First-principles data

compound  symmetry  case  method  volume [A^3/atom]  measured
AgIn2AsTe2  I-4m2, no. 119  -  r2SCAN+rVV10  31.6  -
Ba4TiNb3O12  Im-3m, no. 229  -  r2SCAN meta-GGA  13.5  -
anhydrite (calcium sulfate)  -  -  r2SCAN meta-GGA  12.7  volume = 12.76 Å³/atom (diffraction)
Cu2SnO4  I41/amd, no. 141  -  HSE06 hybrid DFT  12.1  -
magnesium germanium arsenide  I-42d, no. 122  -  r2SCAN meta-GGA  24.7  -
Cr6B  P4/mmm, no. 123  -  r2SCAN meta-GGA  12.2  -
Sc2Mn3Co  C2/m, no. 12  -  r2SCAN meta-GGA  15.5  -
Sr2LaAlO5  Pbcm, no. 57  -  r2SCAN meta-GGA  14.4  -
NdRu2O5  Pnma  no spin  r2SCAN meta-GGA  11.4  -
MgZr2SnO6  P21/c, no. 14  -  r2SCAN+rVV10  13.1  -
BiTa2S7  C2/m, no. 12  -  r2SCAN+rVV10  20.3  -
CsAuBr3  C2/m  -  r2SCAN+rVV10  34.2  -
YAu3P2  C2/m  -  r2SCAN+rVV10  20.4  -
SrNb2O5  P4/mmm, no. 123  -  r2SCAN meta-GGA  13.6  -
TiIrP  F-43m  -  HSEsol  15.5  -
chalcopyrite zinc germanium arsenide  I-42d, no. 122  -  HSEsol  22.1  volume = 22.40 Å³/atom (diffraction)
ZrAg4As3  Pm  -  r2SCAN+rVV10  18.4  -
TiFe2GaC2  P63/mmc  -  DFT (PBEsol)  10.2  -
MgCd2As2  P-3m1, no. 164  -  r2SCAN+rVV10  22.0  -
Mg2Ga2PN5  P1  -  r2SCAN+rVV10  11.0  -
Pt2SiAs  P21/m, no. 11  -  r2SCAN meta-GGA  17.1  -
LaRuF7  P21/c, no. 14  -  r2SCAN+rVV10  12.9  -
InSn3Sb  Imma, no. 74  -  r2SCAN+rVV10  35.2  -
Pt2TeSe4  Pm, no. 6  -  r2SCAN+rVV10  22.4  -